Simulation summary

Within DFT-PBEsol, Se<sub>3</sub>Te<sub>2</sub>Zn<sub>5</sub> (space group Imm2) (+1% uniaxial strain along [001]) is found to have a mean atomic volume of 24.4 Å³/atom.
In the lab, O2Si (P3221) shows a volume of 12.55 Å³/atom (diffraction). Within DFT-PBEsol, O<sub>2</sub>Si (space group I4<sub>1</sub>/amd) is found to have a mean atomic volume of 8.6 Å³/atom.
Within SevenNet-0 (machine-learned potential), Au<sub>2</sub>S<sub>3</sub> (gold sulfide) (space group Fdd2) is found to have a mean atomic volume of 22.4 Å³/atom.
As<sub>2</sub>B<sub>2</sub>GaP (space group P3m1) was studied in DFT-PBEsol, where its mean atomic volume equals 15.6 Å³/atom.
Within DFT-PBE, cubic BaMoO<sub>3</sub> (at 15 GPa) is found to have a mean atomic volume of 12.5 Å³/atom.
Within PET-OMat-S (machine-learned potential), CdZnSe<sub>2</sub> (cadmium zinc selenide) (space group R3m) is found to have a mean atomic volume of 26.7 Å³/atom.
ScPt<sub>3</sub>B (scandium platinum boride) (space group Pm-3m) was studied in PET-MAD-S 1.6 (machine-learned potential), where its mean atomic volume equals 15.2 Å³/atom.
HfZrO<sub>4</sub> (hafnium zirconium oxide) (space group I4<sub>1</sub>/a) was studied in DFT-PBE, where its mean atomic volume equals 11.3 Å³/atom.
Within PET-OMAD-S (machine-learned potential), Ge<sub>6</sub>Si<sub>5</sub>Sn (space group Cm) (+2.4% uniaxial strain along [100]) is found to have a mean atomic volume of 22.6 Å³/atom.
As measured, CdTe (F-43m) has a volume of 34.01 Å³/atom (diffraction). zinc-blende CdTe was studied in DFT-r2SCAN, where its mean atomic volume equals 35.3 Å³/atom.
Measurements on TiS2 (C2/m) find a volume of 39.12 Å³/atom (diffraction). Within GFN1-xTB (tight binding), cubic TiS2 (space group Fd-3m) is found to have a mean atomic volume of 18.8 Å³/atom.
Experimentally, unstrained Ga2O3 (C2/m) has a volume of 10.44 Å³/atom (273 K, diffraction). corundum-type Ga<sub>2</sub>O<sub>3</sub> (+0.5% biaxial strain in the (0001) plane) was studied in DFT-PBE, where its mean atomic volume equals 10.2 Å³/atom.